[r2SCAN+rVV10] MoB₂O₆ in P2₁, #4: formation energy = -2.22 eV/atom
[HSE06] Sr₄Sb₆O₁₉ in I4₁/amd, #141: calculated least direct gap = 2.94 eV
[G0W0 with the Bethe-Salpeter equation (from r2SCAN)] CsK3SeS in R-3m: energy of the lowest direct exciton by G0W0 and the Bethe-Salpeter equation = 3.38 eV, calculated binding energy of the exciton that the optical gap counts = 0.56 eV
[HSE06] LaBO3 in Pnma: calculated least direct gap = 6.72 eV, calculated band gap with spin-orbit coupling = 6.68 eV
[r2SCAN+rVV10] CsLa₄InTe₄ in P2/m, #10: energy above competing phases = 50 meV/atom, states at Fermi level = 0.24 per eV per atom
[r2SCAN] Ruddlesden-Popper distrontium iridium tetroxide: bulk modulus = 142 GPa; vs measured: bulk modulus = 162 GPa (20 K, synchrotron powder XRD in a diamond anvil cell with helium)
[r2SCAN+rVV10] CaP₂O₆N₂H₆ in P2₁/c, #14: bulk modulus = 47 GPa
[r2SCAN] YZrAsS in P4/nmm, #129: density = 5.73 g/cm³, energy above competing phases = 96 meV/atom, cohesive energy = 5.66 eV/atom, states at Fermi level = 0.52 per eV per atom
[r2SCAN] In₁₈WN₂₀ in Pmn2₁, #31, Cuᵢ: volume that one added Cu atom takes up = -0.1 Å³, change of the cell's net moment with one Cu atom added = 0.00 μB
[HSE06] AgAuScInO₄ in R3m, #160: calculated least direct gap = 2.80 eV, calculated band gap with spin-orbit coupling = 1.06 eV
[r2SCAN] Be₂In₂O₅ in P1̄, #2: formation energy = -2.23 eV/atom
[PBEsol] Zr₅N₆ in R3̄m, #166: shear modulus = 80 GPa, Young's modulus = 214 GPa
[HSE06] Lu3TaO7 in P1: calculated band gap = 5.14 eV
[r2SCAN] Ba₄V₂O₈Te in Cc, #9: net magnetic moment = 0.00 μB/atom
[r2SCAN+DMFT at 600 K with a fixed double counting, paramagnetic] Co₃PtN in Pm3̄m, #221, double counting: fixed, kelvin: 600: paramagnet's gap by DMFT = 0.0 eV
[r2SCAN+rVV10] La₉C₅₆ in C2/m, #12: formation energy = -0.15 eV/atom
[r2SCAN+U+rVV10] HfV3OF17 in Pc: formation energy = -3.00 eV/atom
[r2SCANh] Ca₁₆HgTi₁₅O₄₈ in P1̄, #2: formation energy = -3.31 eV/atom
[r2SCAN] LiSr2Nd6Al3O16 in P4/mmm: density = 6.69 g/cm³, energy above competing phases = 31 meV/atom
[r2SCAN+rVV10] Hg₆SiSe₈ in P4̄2m, #111: formation energy = -0.28 eV/atom
[r2SCAN+rVV10] HgCd₂Se₂S in Cmc2₁, #36: bulk modulus = 56 GPa
[HSE06, as a correction to r2SCAN+rVV10] Ga₂Al₂Ge₄TeSe₃(0001) in R3m, #160 (remark: from the mean of two unlike faces): ionisation energy by HSE06 = 4.71 eV, electron affinity by HSE06 = 3.80 eV
[r2SCAN] Li₃Ag₂AuGa₆O₁₂ in C2/m, #12: density = 6.97 g/cm³, energy above competing phases = 23 meV/atom, cohesive energy = 4.50 eV/atom
[r2SCAN] Mg₅PtV₁₂O₃₆ in P1̄, #2: bulk modulus = 55 GPa